Computed values

compound & symmetry & system & functional & calculated smallest direct gap [eV] & experiment \\
\hline
Ba₂LaTaO₆ & R3̄ & - & PBE & 3.788 & - \\
InSc₂AlN₄ & P4̄m2 & (001) biaxial strain, ε = -0.75% & LDA & 1.960 & - \\
WMo4S10 & Cm & +3% biaxial strain in the (100) plane, other dimensions held & LDA & 1.072 & Mo0.8W0.2S2 (alloy, P63/mmc): optical gap = 1.82 eV (monolayer, PL emission energy, photoluminescence) \\
wurtzite InP & P63mc & - & GW (G0W0 from PBE) & 0.953 & InP (P63mc): band gap = 1.42 eV (nanostructure, 300 K, photoluminescence) \\
rutile germanium oxide & P4₂/mnm & -3.6% [001] uniaxial strain, lateral dimensions fixed & rSCAN & 3.139 & unstrained GeO2 (rutile, P42/mnm): band gap = 4.68 eV \\
CsCu₂Br₃ & Cmcm & at p = 2 GPa & HSEsol & 3.055 & CsCu2Br3 (Cmcm) at ambient pressure: optical gap = 3.89 eV (powder, photoluminescence excitation peak at room temperature) \\
hexagonal dilithium peroxide & P6₃/mmc & +1% [112̄0] uniaxial strain, lateral dimensions fixed & GW (G0W0 from PBE) & 5.327 & unstrained LiO (P63/mmc): optical gap = 3.0 eV (powder, 295 K, UV/Vis diffuse reflectance) \\
Sr6GaN5 & P63/mcm & +3% biaxial strain in the (0001) plane & PBEsol & 0.332 & - \\